Calculated properties

Q: What does AM05 give for Zr5Ni4Al in P4/m?
A: The average DOS within approximately ±0.4 eV of the Fermi level is 0.799 states/eV per atom.

Q: What does HSE06 give for a Se_P center in rhombohedral ordered ScP0.5As0.5 in R-3m, rhombohedral (site fraction 1/13)?
A: The average DOS within approximately ±0.4 eV of the Fermi level is 0.094 states/eV per atom.

Task: estimate the LDA result for Rh2O3(II)-type In2O3(010) (t_film = 11.1 Å).
Answer: calculated minimum direct band gap 0.271 eV
When bulk In2O3 (cubic bixbyite, Ia-3) is measured, the band gap is 2.9 eV.

Q: What does N12 give for Ga8TeSe3S4 in Pm?
A: The calculated widest band gap in the vicinity of the Fermi level is 1.036 eV and the calculated energy separation between the highest filled and lowest empty states is 1.036 eV.